{"compound": "InTe", "space_group": "R3m", "system": "-3% biaxial strain in the (0001) plane", "method": "rev-vdW-DF2", "V/N [Å³ per atom]": 34.7, "experiment": "unstrained InTe (Fm-3m): volume = 29.22 Å³/atom (diffraction)"}
{"compound": "CoCuGa₂", "space_group": "I4̄m2", "method": "HSE12s", "V/N [Å³ per atom]": 12.5}
{"compound": "Hf₂NbC₃", "space_group": "P3̄m1", "system": "ε_[0001] = -0.8%, uniaxial", "method": "DFT (PBEsol)", "V/N [Å³ per atom]": 11.7}
{"compound": "TaRhNiCu", "space_group": "I-4m2", "method": "MACE-MPA-0 (machine-learned potential)", "V/N [Å³ per atom]": 13.7}
{"compound": "BeCdSnSiP₄", "space_group": "I4̄", "method": "DFT (PBEsol)", "V/N [Å³ per atom]": 20.4}
{"compound": "In₃GaAlN₅", "space_group": "R3m", "system": "+3% (101̄0) biaxial strain", "method": "r2SCAN meta-GGA", "V/N [Å³ per atom]": 14.2}
{"compound": "Mg₂Ge₂P₃As", "space_group": "C2", "method": "DFT (PBEsol)", "V/N [Å³ per atom]": 22.6}
{"compound": "CoPdAu₂In", "space_group": "P3m1", "method": "PET-OMat-S (machine-learned potential)", "remark": "not the ground state", "V/N [Å³ per atom]": 18.6}
{"compound": "ZnCdHg2SeTe3", "space_group": "Pmm2", "method": "PBEsol+D3", "V/N [Å³ per atom]": 30.6}
{"compound": "Ca₄SeS₅", "space_group": "Cm", "method": "DFT (PBEsol)", "V/N [Å³ per atom]": 22.0}
{"compound": "MnFeB2", "space_group": "Amm2", "method": "HSE06 hybrid DFT", "V/N [Å³ per atom]": 8.5}
{"compound": "HgZn₂S₂Te", "space_group": "P3m1", "method": "HISS", "V/N [Å³ per atom]": 24.2}